DFT results

1. vanadium pentoxide (V$_{2}$O$_{5}$) [Cmm2]: DFT-r2SCAN formation energy -2.44 eV/atom [experiment: V2O5 (Pmmn): formation enthalpy = -373 kcal/mol (298 K)]
2. Ti3NbAl2 [I4/mmm]: DFT-r2SCAN atomic volume 16.5 Å3/atom
3. ditantalum silicide (Ta$_{2}$Si) [P6$_{2}$22], NSP calculation: DFT-PBE atomic volume 16.2 Å3/atom
4. CsCu$_{2}$F$_{7}$ [Cmmm]: DFT-r2SCAN formation energy -1.98 eV/atom
5. LiGeI$_{3}$ [P3m1]: r2SCAN+D4 net spin moment 0.00 μ_B/atom
6. HfSnO4 [I41/a]: r2SCANh net spin moment 0.00 μ_B/atom
7. Ac2Pt3Si [P6/mmm]: DFT-r2SCAN discrepancy between the Pt d states below E$_{F}$ and those of Cu 0.28 eV
8. TbFeH$_{3}$ [Pm$\bar{3}$m]: DFT-PBE B$_{0}$ 120 GPa
9. Cs$_{2}$AgAlC$_{6}$ [Imm2]: a learned potential, harmonic, on a structure that the potential relaxed and DFT didn't lowest zone-center optical phonon frequency (MLIP, imaginary shown as negative) 39 cm⁻¹, highest Γ-point phonon frequency without LO-TO splitting (machine-learning potential) 2020 cm⁻¹, lowest cell-doubling zone-boundary phonon frequency (MLIP, imaginary modes shown as negative) 10 cm⁻¹, most negative phonon frequency (MLIP, 0 if no imaginary modes) 0 cm⁻¹, phonon ω$_{max}$ (MLIP) 2022 cm⁻¹, first moment of the normalised phonon DOS from a machine-learned potential 423 cm⁻¹
10. rock-salt LaSb [Fm-3m], no spin: DFT-r2SCAN atomic volume 35.3 Å3/atom [experiment: LaSb (Fm-3m): volume = 34.35 Å³/atom (diffraction)]
11. Er$_{2}$SnSb$_{2}$ [P4/nmm]: DFT-r2SCAN formation energy -0.94 eV/atom
12. PbThI$_{6}$ [P$\bar{3}$1c]: r2SCAN+rVV10 atomic volume 44.4 Å3/atom
13. sodium ytterbium hafnium fluoride (Na2YbHfF8) [I-4]: DFT-HSE06 theoretical smallest valence-to-conduction band separation at the same k-point 2.55 eV
14. LaPt$_{3}$Ga$_{2}$ [P6/mmm]: DFT-r2SCAN net spin moment 0.00 μ_B/atom
15. La$_{2}$V$_{2}$O$_{3}$Te$_{2}$ [I4/mmm], double counting: following, kelvin: 600: PBEsol+DMFT at 600 K, paramagnetic theoretical energy gap of the paramagnetic state from dynamical mean-field theory 0.8 eV, largest long-time local moment (z component, paramagnetic DMFT) 2.8 μ_B, largest single-axis instantaneous local moment from dynamical mean-field theory 2.98 μ_B
16. YZrFe$_{4}$ [F$\bar{4}$3m]: DFT-r2SCAN calculated density 7.09 g/cm³, decomposition energy (negative if stable) 34 meV atom⁻¹, cohesive energy per atom 4.82 eV/atom, DOS at E$_{F}$ 0.31 per eV per atom
17. RbKNiP$_{2}$ [Cmcm]: DFT-r2SCAN calculated density 3.24 g/cm³, decomposition energy (negative if stable) -12 meV atom⁻¹, cohesive energy per atom 3.19 eV/atom
18. Li$_{2}$CoF$_{5}$ [C2/c]: r2SCAN+U theoretical VBM–CBM gap 2.55 eV
19. BaBe$_{2}$O$_{3}$ [P6$_{3}$/mmc]: r2SCAN+rVV10 theoretical VBM–CBM gap 4.14 eV
20. zircon-type terbium chromate(V), bands: r2scan: constrained RPA (on r2SCAN's bands without spin) Hubbard parameter U of the frontier d bands in the constrained random-phase approximation 3.8 eV, intra-atomic exchange parameter J$_{cRPA}$ for the frontier d states 0.39 eV, cRPA U/W ratio of the frontier d bands 3.57, energy cost of moving an electron between two ions divided by the hopping broadening of its orbitals 4.02
21. As2SeS [P1]: rev-vdW-DF2 formation energy -0.07 eV/atom
22. Mn$_{2}$CrTe$_{3}$ [P6$_{3}$22]: r2SCAN+rVV10 transport spin polarization for the optimal current direction 0.0 %, maximal altermagnetic spin-splitting energy 0.00 eV, mean altermagnetic band splitting 0.000 eV, energy of the lowest non-altermagnetic order relative to the lowest altermagnetic order -36.8 meV per magnetic atom
23. TaCoIr$_{4}$ [Amm2]: DFT-PBE net spin moment 0.19 μ_B/atom
24. HgTi$_{2}$N$_{2}$Cl$_{4}$ [P2$_{1}$/c]: DFT-HSE06 theoretical smallest valence-to-conduction band separation at the same k-point 1.58 eV
25. KSnP [R3m]: r2SCAN+rVV10 net spin moment 0.00 μ_B/atom
26. VZn [P4/nmm]: DFT-r2SCAN calculated density 6.99 g/cm³, cohesive energy per atom 3.03 eV/atom
27. AgSc$_{3}$Ru$_{2}$Te$_{3}$ [Imm2]: DFT-r2SCAN net spin moment 0.00 μ_B/atom
28. zinc metavanadate (ZnV$_{2}$O$_{6}$) [I4$_{1}$22], NSP calculation: r2SCAN+U formation energy -2.10 eV/atom
29. NaYSe$_{2}$ [R$\bar{3}$m]: DFT-r2SCAN net spin moment 0.00 μ_B/atom
30. NaSbTeO$_{6}$ [R3]: DFT-r2SCAN shear modulus 17.4 GPa, modulus of elasticity 47.3 GPa
31. perovskite-type AgTiO$_{2}$F: DFT-r2SCAN net spin moment 0.00 μ_B/atom
32. HfZrCl6 [P31m]: r2SCAN+rVV10 net spin moment 0.00 μ_B/atom